compound  space group  system  theory  phonon frequency ω of the strongest Raman-active mode with 120 < ω < 160 cm⁻¹ [1/cm]  Raman efficiency of the most intense line between 120 and 160 cm⁻¹ [10⁻⁹ per cm and steradian]  combined scattering efficiency of all Raman peaks from 120 to 160 cm⁻¹ (longitudinal optical phonons omitted) [10⁻⁹ per cm and steradian]  fraction of the full spectrum's integrated Raman intensity due to the strongest line from 120 to 160 cm⁻¹ [%]  frequency of the highest optical mode at q = 0 neglecting LO–TO splitting [1/cm]  lab value
layered perovskite strontium pyroniobate  Cmc2₁  window: 120 160  r²SCAN  129  57.4  164.7  2  859  highest zone-centre phonon = 864.9 cm⁻¹ (300 K, Raman scattering)